ZrIr2Zn (space group Fm-3m) by r²SCAN → incompressibility 221 GPa
ReCuBr6 (space group C2/m) by HSE → theoretical minimum vertical gap between the valence and conduction bands 0.87 eV
In3Zn4AgSr2 (space group P-4m2) by r²SCAN → CIE L* 84, colour parameter a* -1, CIE 1976 b* coordinate 9, C*ab 9
Zn2PdCa2 (space group C2/c) by r²SCAN → heat of formation -0.46 eV atom⁻¹
SrNi6P2 (space group Cmmm) by r²SCAN → V/N 14.0 Å³/atom
Al2ZnS4 (space group P-42m) by r²SCAN → V/N 20.6 Å³/atom; vs experiment: Al2ZnS4 (Fd-3m): volume = 17.88 Å³/atom (diffraction)
Y2BrCl2 (space group C2/m) by r2SCAN+rVV10 → average electron effective mass 1.50 m_e
Mg2Sn3O8 (space group P63mc) by r²SCAN → n(Sn 5s) per atom summed over filled states 0.7, occupied Sn 5s band center relative to the valence band maximum -6.04 eV, n(Sn 5p) per atom summed over filled states 0.9, occupied Sn 5p band center relative to the valence band maximum -3.46 eV, n(O 2p) per atom summed over filled states 5.1, occupied O 2p band center relative to the valence band maximum -2.06 eV
Cu3Si (space group P63/mmc) by r²SCAN → silicon electric field gradient (Vzz) -1.40 ×10²¹ V/m², electric field gradient asymmetry η at the silicon nucleus 0.00
Bi3Ca4 (space group I-43d) by r2SCAN+rVV10 → distance between the nearest calcium and bismuth atoms 3.23 Å
BiBa5I5 (space group C2/m) by HSE → theoretical fundamental gap including spin–orbit effects 0.00 eV
Zn9Pd2Sc3 (space group Immm) by r²SCAN → average Sc Bader charge 1.57 e, average Pd Bader charge -0.91 e, average Zn Bader charge -0.32 e
Cr(NH3)4ICl2 (space group C2/m) by r2SCAN+U+rVV10 → largest sphere-integrated spin magnetic moment 2.54 Bohr magnetons
Fe3Al3Si2 (space group P-1) by HSE → theoretical energy band gap 0.00 eV
AlCu2Ba2F12 (space group P-1) by r²SCAN → distance between the nearest aluminum and fluorine atoms 1.78 Å, distance between the nearest copper and fluorine atoms 1.85 Å, distance between the nearest barium and fluorine atoms 2.68 Å
Na2SeO4 (space group Fddd) by HSE → theoretical energy band gap 5.65 eV
AlAuBaGe2 (space group I4mm) by r²SCAN → distance between the nearest gold and aluminum atoms 2.58 Å, distance between the nearest gold and germanium atoms 2.68 Å, distance between the nearest barium and germanium atoms 3.50 Å
shandite In2Co3S2 by r²SCAN → largest sphere-integrated spin magnetic moment 0.96 Bohr magnetons
Ti2MnCo (space group Fm-3m) by r²SCAN → mean Bader atomic volume of titanium 9.7 Å³, mean Bader atomic volume of manganese 15.7 Å³, mean Bader atomic volume of cobalt 16.5 Å³
ZnMgLiF6 (space group P4_2nm) by r²SCAN → heat of formation -2.81 eV atom⁻¹
BaSr2Au4 (space group I-42d) by r²SCAN → volume-normalized absorption cross section of a small nanosphere in water (400–700 nm) 22 μm²/μm³, volume-normalized absorption cross section of a small nanosphere in water (700–1350 nm) 13 μm²/μm³
MgCaRb2Sb2 (space group P-4m2) by r2SCAN+rVV10 → ratio of bulk modulus to shear modulus 1.88, speed of sound (longitudinal) 3.28 km/s, S-wave velocity VS 1.83 km/s, average speed of sound 2.04 km/s, Debye temperature (ΘD) 183 K, amorphous limit of the lattice thermal conductivity 0.35 W m⁻¹ K⁻¹
In4Cu2Sc3 (space group C2/m) by r²SCAN → distance between the nearest copper and indium atoms 2.58 Å, distance between the nearest scandium and copper atoms 3.02 Å, distance between the nearest scandium and indium atoms 3.02 Å
PuTh2Sr3N6 (space group C2/m) by r²SCAN → distance between the nearest plutonium and nitrogen atoms 2.41 Å, distance between the nearest thorium and nitrogen atoms 2.48 Å, distance between the nearest strontium and nitrogen atoms 2.72 Å